First-principles data

- tetragonal La2Ag4Al3Si in No. 115: hybrid DFT (HSE06) (remark: doubtful) average DOS within approximately ±0.2 eV of the Fermi level 0.488 states/eV per atom
- orthorhombic BiAlPAs in No. 25: hybrid DFT (HSE06) calculated band gap 0.0 eV
- Cd6Cu in R-3: SevenNet-l3i5 (machine-learned potential) Hill shear modulus 6.38 GPa, E_Hill 18.32 GPa, second-order elastic constant C11 81.13 GPa, second-order elastic constant C12 58.47 GPa, second-order elastic constant C13 41.71 GPa, second-order elastic constant C33 40.93 GPa
- orthorhombic PtPdNi5 in No. 44: DFT (PBEsol) D_calc 11.95 g/cm^3, average nearest-neighbour interatomic distance 2.443 Å, unit-cell edge length a 2.600 Å, lattice parameter b 3.472 Å, length of lattice vector c 18.31 Å, mean distance d_avg of the 12 nearest atoms from the Pt site 2.654 Å
- orthorhombic Hf4CoNi3Si4 in No. 25, on the lattice of V4CoNi3Si4: r²SCAN+rVV10 average DOS within approximately ±0.4 eV of the Fermi level 0.412 states/eV per atom
- rhombohedral Sr2CuO2I in No. 166, -0.8% biaxial strain in the (0001) plane: GW (G₀W₀@r²SCAN) calculated band gap 3.8 eV
- orthorhombic Co5Ga3 in No. 65: DFT (r2SCAN) formation energy -0.2 eV per atom
- Hf2VB6 in P6/mmm: PET-MAD-S 1.6 (machine-learned potential) second-order elastic constant C44 220.3 GPa, Voigt-Reuss-Hill Poisson ratio ν_VRH 0.150, isotropic aggregate VP 7.316 km s⁻¹, transverse acoustic velocity vT in polycrystalline form 4.694 km s⁻¹, Debye temperature from elastic constants 730.7 K
- tetragonal Sr2ScO3F in No. 129: DD-r²SCANH calculated minimum vertical band gap 6.745 eV
- monoclinic Ca2V3O8 in No. 12, +0.75% biaxial strain in the (001) plane: SevenNet-l3i5 (machine-learned potential) average volume per atom 13 Å³ per atom
- Ga5NPAs3 in Cm: PET-OMat-S+D3(BJ) (machine-learned potential) average volume per atom 20 Å³ per atom
- trigonal RaP2O6 in No. 162: MS-PBEl formation energy -2.2 eV per atom
- trigonal PS2 in No. 164: DFT-LDA average DOS within approximately ±0.2 eV of the Fermi level 0.330 states/eV per atom, mean magnitude of the group velocity on the Fermi surface 6.462 10⁵ m/s, Hill shear modulus 29.70 GPa, E_Hill 75.55 GPa, second-order elastic constant C11 178.6 GPa, second-order elastic constant C12 71.82 GPa
- tetragonal CeY2In3 in No. 123: DFT (PBEsol) magnetization M 0.1 μB/atom
- orthorhombic RbKAuBr4 in No. 47: DFT (PBEsol) average DOS within approximately ±0.2 eV of the Fermi level 0.363 states/eV per atom
- monoclinic SnGeSSe in No. 11, +2% biaxial strain in the (001) plane, other dimensions held: rev-vdW-DF2 elastic strain energy 4.969 meV per atom, average in-plane stress (tensile positive) 1.694 GPa
- rhombohedral ZrNb2MoC4 in No. 166: DFT (r2SCAN) formation energy -0.6 eV per atom
- 15R-ZnS, +1.5% shear strain between [1-100] and [11-20]: hybrid DFT (HSE06) calculated band gap 3.4 eV [experiment: unstrained ZnS (β, F-43m): band gap 3.6 eV (0 K)]
- BI3 in P63/m: DFT-LDA me* 1.15 m_0
- trigonal Hf4MoSe8Te2 in No. 156: rev-vdW-DF2 average volume per atom 25 Å³ per atom
- rhombohedral Ni4AsN7 in No. 146: DFT (PBEsol) average volume per atom 9 Å³ per atom
- monoclinic Fe2Ti3O8 in No. 12: PBEsol+DMFT largest long-lived d-shell local moment in the paramagnetic state 3.813 μ_B, max. instantaneous d moment 3.846 μ_B
- trigonal In3AlAs3P in No. 156: DFT (PBEsol) average volume per atom 26 Å³ per atom
- cubic Al4As3N in No. 221, on the lattice of Ga4As3N: MS-B86bl calculated band gap 0.0 eV
- tetragonal NiCoSi in No. 129, on the lattice of RuCoSi: PBEsol+SOC average DOS within approximately ±0.2 eV of the Fermi level 1.109 states/eV per atom, highest spin magnetic moment among all atomic sites 0.347 μ_B, maximum magnitude of the site-projected orbital moment 0.024 μ_B
- C54 RuAl2, +2% biaxial strain in the (001) plane: HSE12 calculated minimum vertical band gap 1.852 eV
- VCo3 in I4/mmm: MACE-MPA-0 (machine-learned potential) formation energy -0.1 eV per atom
- beta-cristobalite-type GeO2 in No. 122: DFT (PBEsol) D_calc 3.594 g/cm^3, average nearest-neighbour interatomic distance 1.754 Å, unit-cell edge length a 5.078 Å, length of lattice vector c 7.498 Å, mean distance d_avg of the 4 nearest atoms from the Ge site 1.754 Å [experiment: GeO2 (phase not stated): density 4.228 g/cm³ (298 K)]
- cubic In in No. 223: DFT (PBEsol) calculated band gap 0.0 eV [experiment: In (I4/mmm): band gap 0 eV (a metal, no gap)]
- trigonal Hf2Zr2CN3 in No. 156, +3% biaxial strain in the (0001) plane: TPSS average DOS within approximately ±0.2 eV of the Fermi level 0.254 states/eV per atom
- monoclinic Co5Te8 in No. 12: N12 (remark: doubtful: it includes the strain energy of another functional's geometry) formation energy -0.3 eV per atom
- rhombohedral TlCrF6 in No. 148: DFT (PBEsol) bulk elastic modulus 28 GPa